Computed values

Compound & Space group & Case & experiment & Method & Result \\
\hline
CaSrBa₂Te₄ & No. 139 & - & - & PBEsol & E_form -1.70 eV/atom \\
ZrGeO4 & Cmmm & -2.25% biaxial strain in the (010) plane & unstrained ZrGeO4 (I41/a): volume = 10.41 Å³/atom (diffraction) & mBEEF & volume per atom 10.7 Å³ per atom \\
Hf2SnN & R-3m & - & - & PET-MAD-S 1.6 (machine-learned potential) & E_form -1.10 eV/atom \\
CuSn2Sb & R3m & - & - & PET-OMAD-S (machine-learned potential) & G_VRH 18.19 GPa; Hill-averaged Young's modulus 49.65 GPa; elastic stiffness coefficient c11 78.84 GPa; elastic stiffness coefficient c12 48.22 GPa; elastic stiffness coefficient c13 51.43 GPa; elastic stiffness coefficient c33 94.54 GPa \\
beta-tungsten silicide & - & +1% uniaxial strain along [1-100] & - & HSE06 & calculated minimum direct energy gap 1.139 eV \\
double perovskite cesium sodium indium chloride & - & - & optical gap = 4.9 eV (powder, UV-vis absorption) & TPSSh & calculated band-gap energy 4.23 eV \\
LiIrS2 & P3m1 & - & - & evGW0@r²SCAN & calculated minimum direct energy gap 2.287 eV \\
ordered BeS₀.₅Se₀.₅ & No. 122 & - & - & PET-OMAD-S+D3(BJ) (machine-learned potential) & G_VRH 58.98 GPa; Hill-averaged Young's modulus 144.8 GPa; elastic stiffness coefficient c11 143.4 GPa; elastic stiffness coefficient c12 60.78 GPa; elastic stiffness coefficient c13 61.35 GPa; elastic stiffness coefficient c33 143.2 GPa \\